crystal, space group, case, lab value, theory, remark, atomic volume [Å^3/atom]
ordered GaSb0.25As0.75, P3m1, -, -, PBE+D4, -, 24.4
zinc-blende GaAs, F-43m, -, volume = 22.59 Å³/atom (diffraction), PET-OMAD-S (machine-learned potential), -, 22.7
HfSi2N4, Imma, -, -, PET-MAD-S 1.6+D3(BJ) (machine-learned potential), -, 9.9
SnSi3O8, R3m, -, -, DFT (LDA), -, 19.2
GaSb (gallium antimonide), Immm, -, -, DFT-PBE, -, 24.0
SmNiFeGa2, I-4m2, -, -, MACE-MPA-0 (machine-learned potential), not the ground state, 17.3
PtTe, R-3m, -3.6% equibiaxial strain in (10-10), unstrained PtTe (R-3m): volume = 22.65 Å³/atom (diffraction), r²SCAN+D3(BJ), -, 21.9
cubic magnesium hexafluorozirconate, -, at p = 5 GPa, -, DFT-PBE, -, 15.4
MnFe2Ni9, P-3m1, [11-20] axis strained uniaxially by +1.5%, -, MEAM (force field), -, 11.3
CaP6, Pm-3m, -, -, MS2, -, 28.7
LiAs, P212121, at 3 GPa, LiAs (P21/c) at ambient pressure: volume = 18.01 Å³/atom (diffraction), PET-OMAD-S (machine-learned potential), -, 16.2
PbTiCSn, Pmm2, at p = 3 GPa, -, PBE+D3(BJ), -, 20.9
ordered Sc0.5In0.5N, P3m1, -, -, optB88-vdW, -, 15.3
Mg3InAlO6, R3m, -, -, DFT-PBEsol, -, 11.5
LaScO3, P3m1, -, LaScO3 (Pnma): volume = 13.31 Å³/atom (diffraction), DFT-PBE, -, 14.2
CoPt2NiSi2, R3m, at p = 10 GPa, -, DFT-PBEsol, -, 12.9
CuSbSe2, Pmn21, -, -, PBE+D3(BJ), -, 21.1
PtInAl, F-43m, +3.6% equibiaxial strain in (001), -, DFT (LDA), -, 19.8
LaY2ScO6, R3, [11-20] axis strained uniaxially by +2%, -, DFT-PBE, -, 14.6
Ga2NP, P-4m2, -2.4% uniaxial strain along [100], -, SCAN, -, 15.3
ordered Ga0.5Al0.5P, P-4m2, +1.2% equibiaxial strain in (110), -, DFT-PBEsol, -, 20.5
YGaAl2N4, P3m1, -, -, DFT-PBE, -, 12.7
TaWC2, P4/mmm, +0.75% equibiaxial strain in (001), -, PET-OMAD-S (machine-learned potential), -, 10.7
ZrTiSe4, P-4m2, -, ZrTiSe4 (P2/m): volume = 23.13 Å³/atom (diffraction), MACE-MPA-0 (machine-learned potential), -, 22.7